Computed values

Compound  Space group  Case  Theory  Remark  Result  experiment
SnSiS4  C2  -  PBEsol  -  cell volume per atom 27 Å^3/atom  -
Cr1 Ni1 Te2  P-3m1  -  PBE  -  cell volume per atom 21 Å^3/atom  -
Mn2 N1 Ni2  Cmmm  under 6 GPa pressure  PW91  -  calculated energy band gap 0.0 eV  -
Fe3 Pd1 Pt3  R3  -  r²SCAN  doubtful: it includes the strain energy of another functional's geometry  E_f -0.2 eV atom⁻¹  -
ordered VMoGe1.5Si2.5  Amm2  -  r²SCAN  -  electronic DOS in a window of about ±0.4 eV centered on the Fermi energy 0.340 states/eV per atom  -
rock-salt lead selenide  -  -1.6% (001) biaxial strain  PBE  without LO-TO splitting  highest optical phonon frequency at Γ 58 1/cm  unstrained PbSe (NaCl type, Fm-3m): zone-centre TO phonon = 44 cm⁻¹ (77 K)
In1 N3 Sc2  P-3m1  -  MACE-MPA-0 (machine-learned potential)  without LO-TO splitting  highest optical phonon frequency at Γ 575 1/cm  -
Ga1 K2 Na1 P2  Ibam  uniaxially strained by +3% along [010]  PET-OMAD-S (machine-learned potential)  -  cell volume per atom 25 Å^3/atom  unstrained Ga1 K2 Na1 P2 (Ibam): volume = 25.56 Å³/atom (diffraction)